DFT results

Within DFT-HSE06, SnGe4Te4Se (R3m, #160) is found to have a calculated least direct gap of 0.87 eV and a calculated band gap with spin-orbit coupling of 0.65 eV.

Within DFT-HSE06, AgInGeS4 (I-4, #82) is found to have a calculated least direct gap of 2.63 eV.

CaGa4O7 (C2/c) was studied in DFT-HSE06, where its calculated least direct gap equals 4.48 eV and its calculated band gap with spin-orbit coupling equals 4.48 eV.

Within HSE06+D3, Tl3TaSe2S2 (Fmm2, #42) is found to have a calculated least direct gap of 2.39 eV, a calculated band gap with spin-orbit coupling of 2.01 eV, a density of 7.46 g/cm³ and an energy above competing phases of 49 meV/atom.

Experiment gives Sb2Te2Se (R-3m) a band gap of 0.34 eV (296 K, optical transmission). Within HSE06+D3, tetradymite-type Sb2Te2Se (R-3m, #166) is found to have a calculated least direct gap of 0.30 eV, a calculated band gap with spin-orbit coupling of 0.06 eV, a density of 6.49 g/cm³ and an energy above competing phases of -8 meV/atom.

Within DFT-r2SCAN, LaZnSbO (P4/nmm, #129) is found to have a calculated least direct gap of 0.20 eV.

Within DFT-HSE06, Mg4CdSe5 (Cmc21, #36) is found to have a calculated least direct gap of 3.11 eV.

Na2GeS3 (P21/c, #14) was studied in DFT-HSE06, where its calculated least direct gap equals 3.64 eV and its calculated band gap with spin-orbit coupling equals 3.64 eV.

Ca4CoO6 (R-3c, #167) was studied in DFT-HSE06, where its calculated least direct gap equals 3.04 eV.

Within DFT-HSE06, GeAs2Se4 (R-3m) is found to have a calculated least direct gap of 0.89 eV and a calculated band gap with spin-orbit coupling of 0.79 eV.

Experiment gives InS (β, orthorhombic) a smallest direct gap of 2.58 eV. Within DFT-r2SCAN, indium(II) sulfide (I4/mmm, #139) is found to have a calculated least direct gap of 1.39 eV.

ZrPdSn (F-43m) was studied in DFT-HSE06, where its calculated least direct gap equals 1.46 eV.

Within DFT-HSE06, Zn3Ga2Ge3N8 (P-4, #81) is found to have a calculated least direct gap of 2.91 eV and a calculated band gap with spin-orbit coupling of 2.91 eV.

Within DFT-r2SCAN, Hf3SiO8 (P-43m) is found to have a calculated least direct gap of 4.85 eV.

Measurements on ZrSe2 (P-3m1) find a smallest direct gap of 1.61 eV. 1T-zirconium(IV) selenide was studied in DFT-HSE06, where its calculated least direct gap equals 1.80 eV.

NaNbO2 (P63/mmc) was studied in DFT-HSE06, where its calculated least direct gap equals 2.45 eV, its calculated band gap with spin-orbit coupling equals 2.26 eV, its density equals 5.68 g/cm³ and its energy above competing phases equals -83 meV/atom.

Within DFT-HSE06, CuHg2GaSe4 (I-4, #82) is found to have a calculated least direct gap of 0.48 eV and a calculated band gap with spin-orbit coupling of 0.39 eV.

Experimentally, BiNbO4 (Pnna) has an optical gap of 3.08 eV (at an unstated temperature, by diffuse reflectance, on a polycrystal). Experimentally, BiNbO4 (P-1) has a band gap of 3.36 eV (powder, diffuse reflectance). BiNbO4 (Pnna) was studied in DFT-HSE06, where its calculated least direct gap equals 4.47 eV and its calculated band gap with spin-orbit coupling equals 4.10 eV.

PbGe3Se4 (Pm, #6) was studied in DFT-r2SCAN, where its calculated least direct gap equals 1.24 eV.

Ba3AlP3 (Cmce, #64) was studied in DFT-HSE06, where its calculated least direct gap equals 1.39 eV and its calculated band gap with spin-orbit coupling equals 1.34 eV.

BaGeTeO6 (P312) was studied in DFT-HSE06, where its calculated least direct gap equals 5.19 eV.

Mg2MnWO6 (P-1) was studied in r²SCAN+U, where its calculated least direct gap equals 2.38 eV.

Within DFT-HSE06, MgSb4Se7 (P-3m1) is found to have a calculated least direct gap of 0.50 eV and a calculated band gap with spin-orbit coupling of 0.37 eV.

Within DFT-HSE06, orthorhombic potassium niobium oxide is found to have a calculated least direct gap of 4.26 eV.

HgBeTe2 (I-42d, #122) was studied in r²SCAN+rVV10, where its calculated least direct gap equals 1.46 eV.

Within DFT-HSE06, LaHfSbO6 (P312, #149) is found to have a calculated least direct gap of 5.23 eV.

Ag2HgSiO4 (I-4) was studied in DFT-HSE06, where its calculated least direct gap equals 1.80 eV, its calculated band gap with spin-orbit coupling equals 0.63 eV, its density equals 7.67 g/cm³ and its energy above competing phases equals 85 meV/atom.

Within DFT-HSE06, ZnTeF6 (R-3) is found to have a calculated least direct gap of 5.43 eV and a calculated band gap with spin-orbit coupling of 4.84 eV.

YAsO3 (Pnma, #62) was studied in DFT-HSE06, where its calculated least direct gap equals 4.24 eV, its calculated band gap with spin-orbit coupling equals 3.75 eV, its density equals 5.10 g/cm³ and its energy above competing phases equals 85 meV/atom.

Within DFT-HSE06, Bi14WO24 (P1, #1) is found to have a calculated least direct gap of 3.85 eV.

GeAs4Se7 (P-3m1, #164) was studied in DFT-HSE06, where its calculated least direct gap equals 0.61 eV and its calculated band gap with spin-orbit coupling equals 0.54 eV.

In the lab, LiB3O5 (Pna21) shows a band gap of 7.75 eV (298 K, direct). Within DFT-HSE06, LBO (LBO) is found to have a calculated least direct gap of 8.35 eV.